{"compound": "Sr5Al2F16", "space_group": "Ccce, no. 68", "experiment": "volume = 14.28 Å³/atom (diffraction)", "method": "DFT (r2SCAN)", "cell volume per atom [A^3/atom]": 14.2}
{"compound": "TbAsSe", "space_group": "Pnma, no. 62", "method": "DFT (r2SCAN)", "cell volume per atom [A^3/atom]": 22.5}
{"compound": "SrRhGe3", "space_group": "I4mm, no. 107", "method": "DFT (r2SCAN)", "cell volume per atom [A^3/atom]": 20.1}
{"compound": "potassium lutetium sulfide (KLuS2)", "space_group": "R-3m, no. 166", "experiment": "volume = 24.61 Å³/atom (301 K, diffraction)", "method": "DFT (r2SCAN)", "cell volume per atom [A^3/atom]": 24.7}
{"compound": "NaEuCu2F8", "space_group": "I422, no. 97", "method": "DFT (r2SCAN)", "cell volume per atom [A^3/atom]": 12.6}
{"compound": "CuMn2F9", "space_group": "P-3m1, no. 164", "method": "r²SCAN+U", "cell volume per atom [A^3/atom]": 13.6}
{"compound": "Nb5Pd4As4", "space_group": "I4/m, no. 87", "experiment": "volume = 15.89 Å³/atom (diffraction)", "method": "DFT (r2SCAN)", "cell volume per atom [A^3/atom]": 16.2}
{"compound": "quadruple perovskite LaMn3Cr4O12", "method": "r²SCAN+U", "cell volume per atom [A^3/atom]": 10.2}
{"compound": "Ga2CrMoO6", "space_group": "C2/c, no. 15", "method": "r²SCAN+U", "cell volume per atom [A^3/atom]": 11.3}
{"compound": "KMnCl3", "space_group": "P4/mbm", "method": "r²SCAN+U", "cell volume per atom [A^3/atom]": 25.0}
{"compound": "Ba3Lu4O9", "space_group": "R32, no. 155", "experiment": "Ba3Lu4O9 (R3): volume = 16.24 Å³/atom (diffraction)", "method": "DFT (r2SCAN)", "cell volume per atom [A^3/atom]": 16.2}
{"compound": "yttrium carbodiimide (Y2(CN2)3)", "space_group": "R-3c, no. 167", "method": "DFT (r2SCAN)", "cell volume per atom [A^3/atom]": 16.2}
{"compound": "MgZr4O9", "space_group": "C2/m, no. 12", "method": "DFT (r2SCAN)", "cell volume per atom [A^3/atom]": 11.8}
{"compound": "La2MgVO6", "space_group": "R-3, no. 148", "method": "r²SCAN+U", "cell volume per atom [A^3/atom]": 11.9}
{"compound": "TlPt2Se3", "space_group": "P-3m1, no. 164", "method": "DFT (r2SCAN)", "cell volume per atom [A^3/atom]": 24.2}
{"compound": "Ag2SnTeSe2", "space_group": "Cmc21, no. 36", "method": "r²SCAN+rVV10", "cell volume per atom [A^3/atom]": 29.2}